cubic Na₃SbS₄, uniaxially strained by +2% along [111]
functional: HSE06@PBE
calculated band gap E_g: 3.0 eV

HgIn2As2Br2 (C2)
functional: HSE06@PBE
calculated band gap E_g: 1.8 eV

ordered PdGe₀.₅Si₀.₅ (P4/mmm, #123)
functional: DFT (LDA)
calculated band gap E_g: 0.0 eV

YHg (Pm3̄m, #221), lattice fixed to that of MgY
functional: revPBE
calculated band gap E_g: 0.0 eV

L12 AgCu₃
functional: rVV10
calculated band gap E_g: 0.0 eV

BiScInI (P6̄m2, #187)
functional: vdW-DF-cx
calculated band gap E_g: 0.0 eV

ordered Sc₀.₈In₀.₂N (I4/m, #87)
functional: optB88-vdW
calculated band gap E_g: 1.0 eV

GeSiCSn (Pmn2₁, #31), uniaxially strained by +2% along [001]
functional: DFT-HSE06
calculated band gap E_g: 0.6 eV

NbSe₂, 2D sheet, ε_biax = +3.6% in plane
functional: GFN1-xTB (tight binding)
calculated band gap E_g: 0.0 eV

rock-salt ZnO (Fm3̄m, #225)
functional: DFT-HSE06
calculated band gap E_g: 2.7 eV
measured: ZnO (phase not stated): band gap = 3.44 eV (direct, extrapolated to 0 K)

ordered Cs₀.₅Li₁.₅S (P3̄m1, #164), under biaxial strain of +2% in the (0001) plane
functional: GW (G0W0 from LDA)
calculated band gap E_g: 4.4 eV

CoNi2Pd2 (R3m), on the lattice of CoNi2Cu2
functional: DFT-PBEsol
calculated band gap E_g: 0.0 eV

NiCoFe₆ (Amm2, #38), +1% biaxial strain parallel to (001), zero out-of-plane strain
functional: DFT-PBEsol
calculated band gap E_g: 0.0 eV

InB₃N₂P₂ (P6̄m2, #187)
functional: rVV10
calculated band gap E_g: 0.0 eV

GeSi₅C₅Sn (Pm, #6), under biaxial strain of +1% in the (001) plane
functional: PBE+D3(BJ)
calculated band gap E_g: 0.0 eV

ordered Sn₀.₂₅Si₀.₇₅ (R3m, #160), uniaxially strained by +0.5% along [112̄0]
functional: DFT-PBEsol
remark: doubtful: the gap is so narrow that the bands may be crossed or inverted
calculated band gap E_g: 0.0 eV

PbGe₃ (R3m, #160)
functional: revPBE
calculated band gap E_g: 0.0 eV

L10 NiFe (P4/mmm)
functional: r²SCAN+rVV10
calculated band gap E_g: 0.0 eV

V3Te4 (P63/m)
functional: DFT-r2SCAN
calculated band gap E_g: 0.0 eV

ordered W₀.₇₅Mo₀.₂₅STe (Pm, #6), uniaxially strained by +2% along [010]
functional: PBE+D3(BJ)
calculated band gap E_g: 0.0 eV

ordered PbZr₀.₅Ti₀.₅O₃ (I4mm, #107)
functional: DFT-PBE
calculated band gap E_g: 2.2 eV

2H-WSe2 (P63/mmc), -3% biaxial strain in the (0001) plane, other dimensions held
functional: GW (G0W0 from LDA)
remark: doubtful
calculated band gap E_g: 1.2 eV
measured: unstrained WSe2 (2H, P63/mmc): band gap = 1.3 eV (time-resolved ARPES)

HgNiF₃ (Pm3̄m, #221)
functional: DFT-HSE06
calculated band gap E_g: 0.0 eV

ordered Mg₀.₇₅Zn₀.₂₅Te (Cmmm, #65), uniaxially strained by -1.5% along [001]
functional: HSE06@PBE
calculated band gap E_g: 0.6 eV

MoTaTi₂Se₈ (Pmm2, #25), under biaxial strain of +1.2% in the (010) plane
functional: DFT (LDA)
calculated band gap E_g: 0.0 eV

CaBaOS (R3m, #160)
functional: HSE06@PBE
calculated band gap E_g: 3.4 eV

PtLi₂F₆ (P4₂/mnm, #136), +3% biaxial strain parallel to (001), zero out-of-plane strain
functional: HSE06@PBE
calculated band gap E_g: 4.7 eV

hexagonal BN, +1.5% axial strain along [11̄00] at fixed cross-section
functional: GW (G0W0 from LDA)
calculated band gap E_g: 4.8 eV
measured: unstrained BN (hexagonal, P63/mmc): band gap = 6.0 eV

marcasite-type RuSb₂, +2.4% biaxial strain parallel to (001), zero out-of-plane strain
functional: DFT-PBE
remark: doubtful: the gap is so narrow that the bands may be crossed or inverted
calculated band gap E_g: 0.0 eV
measured: unstrained RuSb2 (Pnnm): band gap = 0.3 eV (powder, 300 K, thermal activation of conductivity)

ordered GeS₀.₅Te₀.₅ (Cm, #8), under biaxial strain of -2% in the (100) plane
functional: DFT-PBE
calculated band gap E_g: 0.4 eV

PdCs₂F₆ (Fm3̄m, #225)
functional: HSE06@PBE
calculated band gap E_g: 4.5 eV

ordered In₀.₅Sc₀.₂₅Al₀.₂₅N (P3m1, #156)
functional: GW (G0W0 from PBE)
calculated band gap E_g: 1.5 eV